In experiments on unstrained Si (Ia-3), the volume is 18.26 Å³/atom (diffraction). When BC8 Si (+2.4% [001] uniaxial strain) is calculated with HISS, the volume per atom is 18.3 Å³ per atom.